Calculated properties

V2NbMoO8 (Pm)
functional: r2SCAN
net magnetic moment μ: 0.34 μB/atom

Co2Cu3Al5 (P4/mmm, no. 123)
functional: r2SCAN
net magnetic moment μ: 0.11 μB/atom

FeNi6Al (P4/mmm)
functional: r2SCAN+rVV10
net magnetic moment μ: 0.79 μB/atom

Co2MoAl (Fm-3m, no. 225)
functional: LAK
net magnetic moment μ: 0.75 μB/atom

MnCoAl2 (P4/mmm, no. 123), (110)-plane biaxial strain: -2.4%
functional: optB88-vdW
net magnetic moment μ: 0.35 μB/atom

CoPS3 (C2/m, no. 12)
functional: HSE06
net magnetic moment μ: 0.20 μB/atom

Mn2NiPd (P4/mmm, no. 123)
functional: optB86b-vdW
net magnetic moment μ: 0.00 μB/atom

LaMnSbO (P4/nmm, no. 129), cell parameters taken from LaZnSbO
functional: LDA
net magnetic moment μ: 0.85 μB/atom

hollandite KCr4O8
functional: r2SCAN
net magnetic moment μ: 0.69 μB/atom
measured: saturation moment per atom 0.68 μB

RhCo (R-3m, no. 166)
functional: PBEsol
net magnetic moment μ: 1.15 μB/atom

Cu3FeSb2 (P4mm, no. 99)
functional: PBE
net magnetic moment μ: 0.46 μB/atom

rock-salt CrN (Fm-3m)
functional: AM05
remark: not the ground state
net magnetic moment μ: 0.70 μB/atom

La2Ru3Fe3Si4 (P2/m), -1.5% uniaxial strain along [010]
functional: PBE
net magnetic moment μ: 0.34 μB/atom

Ba2SrIrO6 (Fm-3m, no. 225)
functional: AM05
remark: not the ground state
net magnetic moment μ: 0.27 μB/atom

Ga2CrO5 (Cmcm, no. 63)
functional: r2SCAN
net magnetic moment μ: 0.25 μB/atom

Ni2Mn2O7 (Fd-3m)
functional: r2SCAN
net magnetic moment μ: 0.73 μB/atom

MnFeTi4O8 (F-43m, no. 216)
functional: PBE+U
net magnetic moment μ: 0.49 μB/atom

Sr3NiFe2O6 (P4/mmm)
functional: PBE
net magnetic moment μ: 0.60 μB/atom

Mn2PAs (Pmc21), +1.5% biaxial strain in the (001) plane
functional: PBE
net magnetic moment μ: 0.79 μB/atom

Sr2TiVO6 (P4/mmm)
functional: SCAN
net magnetic moment μ: 0.10 μB/atom

Hf2NbCr2C5 (R3m, no. 160), spin-polarized, FM
functional: PBE
net magnetic moment μ: 0.27 μB/atom

L10 FePt (P4/mmm, no. 123), (001)-plane biaxial strain: +1.5%
functional: LDA
net magnetic moment μ: 1.57 μB/atom
measured: unstrained FePt (P4/mmm): net moment 1.7 μB/atom

Ca4Ga2Mn2O11 (P4/mmm)
functional: HSEsol
remark: not the ground state
net magnetic moment μ: 0.32 μB/atom

MnTe (Fm-3m)
functional: PBE
net magnetic moment μ: 2.25 μB/atom